PBE gives CaIr (Pm-3m, No. 221) a calculated density of 9.72 g/cc, an atomisation energy per atom of 4.63 eV per atom and a density of states at the Fermi energy of 0.54 per eV per atom. r2SCAN predicts that Ti3C2 (C2/m, No. 12) has a calculated density of 4.59 g/cc, an atomisation energy per atom of 6.76 eV per atom and a density of states at the Fermi energy of 0.423 per eV per atom. r2SCAN gives MnCrVS3 (Cc) a calculated density of 4.31 g/cc, a decomposition energy (negative if stable) of 51 meV/atom and an atomisation energy per atom of 4.44 eV per atom. r2SCAN predicts that Ca2Ti5O12 (P-1) has a calculated density of 4.11 g/cc and an atomisation energy per atom of 6.56 eV per atom. r2SCAN+rVV10 gives romarchite (SnO) an exfoliation energy of 30.5 meV/Å². r2SCAN predicts that RbCaBr3 (Pnma, No. 62) has a calculated density of 3.45 g/cc, a decomposition energy (negative if stable) of -35 meV/atom and an atomisation energy per atom of 3.58 eV per atom. HSEsol gives NaAgCl4 (P2_1/c, No. 14) a calculated bandgap of 2.17 eV. r2SCAN gives NpPt2GeSi (P4/nmm) a V/N of 18.2 Å3/atom. HSE06 predicts that BaCaRhH5 (P4/nmm, No. 129) has a calculated bandgap of 0.92 eV. r2SCAN predicts that Heusler Fe2CrSi has a calculated density of 7.43 g/cc and an atomisation energy per atom of 4.45 eV per atom. G0W0 with spin-orbit coupling gives elpasolite Rb2KScF6 a calculated bandgap of 10.96 eV. r2SCAN predicts that MnIr3Al2 (P-3m1, No. 164) has a magnetic moment per atom of 0.00 μ_B/atom. PBE gives Eu3Ni4Ga4 (I-43m, No. 217) a V/N of 19.0 Å3/atom. Experimentally, it has a volume of 19.21 Å³/atom (diffraction). r2SCAN predicts that Li8Sn (R-3, No. 148) has a largest local moment of 0.07 Bohr magnetons, a net magnetization of 0.10 T, an absolute spin polarisation at the Fermi level of 24 % and an energy change from FM to the most stable non-FM ordering of 4 meV per magnetic atom. r2SCAN predicts that VReTcP (I-4, No. 82) has an incompressibility of 288 GPa. HSE06 gives SrCO3 (P2_12_12_1, No. 19) a calculated minimum direct band gap of 6.86 eV. r2SCAN+U+rVV10 predicts that Cs3Mn4Sb2Cl17 (P-3m1, No. 164) has a calculated density of 3.39 g/cc and a decomposition energy (negative if stable) of 15 meV/atom. r2SCAN+D4 predicts that Ge3Mo4Se11 (P3, No. 143) has a magnetic moment per atom of 0.00 μ_B/atom. r2SCAN predicts that BaAuGe2Si (I4mm, No. 107) has a V/N of 21.9 Å3/atom. r2SCAN+U gives CrTiO3 (Cmmm, No. 65) a calculated density of 4.49 g/cc. r2SCAN gives Ca2Ag3Pb (P6/mmm, No. 191) a calculated density of 6.85 g/cc, a decomposition energy (negative if stable) of 66 meV/atom, an atomisation energy per atom of 2.92 eV per atom and a density of states at the Fermi energy of 0.40 per eV per atom. r2SCAN+rVV10 gives NaSrBiO3 (P31) a V/N of 16.0 Å3/atom. r2SCAN predicts that NaMgPt2Zn4 (P4/mmm) has a calculated density of 9.66 g/cc, an atomisation energy per atom of 2.91 eV per atom and a density of states at the Fermi energy of 0.29 per eV per atom. PBE predicts that LiPdRhF6 (P-31c, No. 163) has a magnetic moment per atom of 0.00 μ_B/atom. r2SCAN gives a (110)-oriented surface of ScTiCo2 (Fm-3m, No. 225) a specific surface energy of 2.06 J/m2. r2SCAN+U predicts that Fe2BP3O12 (P6_3/m, No. 176) has a magnetic moment per atom of 0.00 μ_B/atom. r2SCAN+rVV10 gives norbergite-type Al3BO6 a shear modulus G of 152 GPa and an elastic modulus of 375 GPa. HSE06 gives CsRbLu2O4 (P2/c, No. 13) a calculated minimum direct band gap of 4.38 eV, a calculated density of 7.68 g/cc and a decomposition energy (negative if stable) of 11 meV/atom. r2SCAN gives Zr2Cd (I4/mmm) a calculated density of 7.34 g/cc, a decomposition energy (negative if stable) of -19 meV/atom, an atomisation energy per atom of 4.28 eV per atom and a density of states at the Fermi energy of 0.87 per eV per atom. r2SCAN predicts that BeCrVO4 (Pnma, No. 62) has a formation energy from the elements of -2.66 eV per atom. r2SCAN gives LiGdCuI5 (P-1, No. 2) a V/N of 37.3 Å3/atom. r2SCAN+D3 predicts that Ti2N2BrCl (Pmmn, No. 59) has a V/N of 17.4 Å3/atom.